{"compound": "Cr2O3", "space_group": "R-3c", "method": "RPBE", "calculated direct gap Eg^dir [eV]": 1.66, "observed": "Cr2O3 (corundum, R-3c): smallest direct gap 3.2 eV (film, 300 K, UV-Vis-IR absorption)"}
{"compound": "fergusonite LaNbO4", "space_group": "C2/c", "method": "PBE0", "calculated direct gap Eg^dir [eV]": 6.27, "observed": "band gap 4.35 eV (monoclinic fergusonite, powder, UV-vis diffuse reflectance)"}
{"compound": "NaMnF3", "space_group": "Pnma", "method": "rev-vdW-DF2", "calculated direct gap Eg^dir [eV]": 2.38}
{"compound": "marcasite-type RuSb2", "space_group": "Pnnm", "system": "on the r2SCAN structure", "method": "r2SCANh", "calculated direct gap Eg^dir [eV]": 1.00, "observed": "smallest direct gap 0.79 eV (orthorhombic marcasite-type, single crystal, along c, infrared reflectivity)"}
{"compound": "wurtz-stannite Cu2ZnSiS4", "method": "optB86b-vdW", "calculated direct gap Eg^dir [eV]": 1.33, "observed": "smallest direct gap 3.32 eV (wurtz-stannite, 300 K)"}
{"compound": "GdCd4O(BO3)3", "space_group": "Cm", "method": "r2SCANh", "calculated direct gap Eg^dir [eV]": 3.59}
{"compound": "RuSe2", "space_group": "Pa-3", "system": "on the r2SCAN structure", "method": "DD-RSH-CAM with spin-orbit coupling", "calculated direct gap Eg^dir [eV]": 1.27}
{"compound": "Bi2ZnB2O7", "space_group": "Pba2", "method": "BLYP", "calculated direct gap Eg^dir [eV]": 2.73}
{"compound": "Nd2Ti2O7", "space_group": "P21", "method": "HSE06+D3", "remark": "4f levels left out", "calculated direct gap Eg^dir [eV]": 4.59}
{"compound": "vacancy-ordered double perovskite Cs2SnBr6", "method": "HSE06+D3", "calculated direct gap Eg^dir [eV]": 2.46}
{"compound": "orthorhombic SrBi2Nb2O9", "system": "geometry optimized with r2SCAN", "method": "G₀W₀@HSE06", "calculated direct gap Eg^dir [eV]": 4.25, "observed": "band gap 3.43 eV (powder, UV-visible absorption edge)"}
{"compound": "Cu2ZnSnS4", "space_group": "I-4", "method": "r2SCAN+D3", "calculated direct gap Eg^dir [eV]": 0.53}
{"compound": "orthorhombic LiGaS2", "method": "r2SCAN0", "calculated direct gap Eg^dir [eV]": 5.35, "observed": "band gap 4.15 eV"}
{"compound": "chalcopyrite CdSiAs2", "space_group": "I-42d", "method": "r2SCAN0", "calculated direct gap Eg^dir [eV]": 2.44, "observed": "band gap 1.55 eV (chalcopyrite, at Γ)"}
{"compound": "EuCdGeSe4", "space_group": "Ama2", "system": "r2SCAN+rVV10 optimized structure", "method": "PBE0", "calculated direct gap Eg^dir [eV]": 2.27, "observed": "band gap 2.25 eV (orthorhombic)"}
{"compound": "KSb", "space_group": "P21/c", "method": "optB86b-vdW", "calculated direct gap Eg^dir [eV]": 0.74, "observed": "band gap 0.9 eV"}